Within AMSET (on r2SCAN's bands), InGeAsS (No. 156) (wavelength: 580, thickness: 500, diameter: 5, bias: 0, gap: HSE06, bands: semilocal) is found to have a mobility of electrons in the photodiode of 551.4 cm²/(V s) and a mobility of holes in the photodiode of 224.0 cm²/(V s).
Within r2SCAN+U, BaCu$_2$O$_4$ (No. 69) (temperature: 300) is found to have a lattice thermal conductivity in its best direction at 300 K by the Boltzmann equation in r2SCAN+U of 30.51 W/(m K), a mean lattice thermal conductivity with one isotope of each element at 300 K by the Boltzmann equation in r2SCAN+U of 13.69 W/(m K), a share of the heat-carrying phonons' scattering that is by four-phonon collisions at 300 K by the Boltzmann equation in r2SCAN+U of 11.0 %, a free path beyond which half of the heat is carried at 300 K by the Boltzmann equation in r2SCAN+U of 17.8 nm, a lattice thermal conductivity along a at 300 K by the Boltzmann equation in r2SCAN+U of 4.23 W/(m K) and a lattice thermal conductivity along b at 300 K by the Boltzmann equation in r2SCAN+U of 5.74 W/(m K).
Ti$_3$ON (No. 148) (spin-orbit: if heavy) was studied in r2SCAN with the coupling to phonons, where its Sommerfeld coefficient γ in r2SCAN, with any correction for spin-orbit coupling equals 11.47 mJ/(mol K²).
C-type Lu$_2$Si$_2$O$_7$ was studied in r2SCAN, quasi-harmonic to first order, where its mean linear thermal expansion from 300 to 1000 K by r2SCAN equals 3.2 10⁻⁶/K, its thermal pressure coefficient at 300 K by r2SCAN equals 0.93 MPa/K, its thermal expansion along a at 300 K by r2SCAN equals 2.9 10⁻⁶/K, its thermal expansion along b at 300 K by r2SCAN equals 2.9 10⁻⁶/K and its thermal expansion along c at 300 K by r2SCAN equals 0.2 10⁻⁶/K. In experiments on Lu2Si2O7 (C2/m), the linear thermal expansion coefficient is 5.4 10⁻⁶/K (polycrystal, 295 to 1523 K, dilatometry up to 1250 °C).
Within perturbation theory (r2SCAN), In$_4$SnTe$_4$ (No. 82) (temperature: 600, bands: hse06, carriers: electrons, doping: 19) is found to have an electronic permittivity, as AMSET was given it of 10.3.
Within r2SCAN+U, Ni$_2$(SeO$_3$)Cl$_2$ (No. 62) is found to have a bulk modulus of 70 GPa.
Within a learned potential, harmonic, on a structure that the potential relaxed and DFT didn't, MAX-phase Ti$_2$GaN (element: Ga) is found to have a lowest optical phonon at Γ (negative if imaginary) by a learned potential of 98 cm⁻¹, a highest phonon at Γ without the LO shift by a learned potential of 617 cm⁻¹, a lowest phonon among the waves that double the cell (negative if imaginary) by a learned potential of 58 cm⁻¹, a most imaginary phonon (negative, or 0 if there is none) by a learned potential of 0 cm⁻¹, a top of the phonon spectrum by a learned potential of 628 cm⁻¹ and a mean phonon frequency by a learned potential of 322 cm⁻¹.
Within hybrid DFT (HSE06), CdCN$_2$ (No. 166) is found to have a volume of 13.3 Å³ per atom. As measured, it has a volume of 13.10 Å³/atom (diffraction).
Zn$_2$BeSe$_2$Br$_2$ (No. 113) was studied in a calculation of effective masses (r2SCAN on HSE06's structure, without spin-orbit coupling) (remark: or more), where its hole mass in the heaviest direction equals 50 mₑ.
SnS$_2$ (No. 166) was studied in HSE06+D3, where its magnetic moment equals 0.00 μB per atom.
Within r2SCAN+U, Y$_2$VO$_5$ (No. 15) is found to have a formation energy of -3.40 eV per atom.
Within hybrid DFT (HSE06), MoB2O6 (C2) is found to have an electronic permittivity of 2.14, a lowest optical vibration at Γ of 18 cm⁻¹ and a highest vibration at Γ, with the longitudinal shift of 1500 cm⁻¹.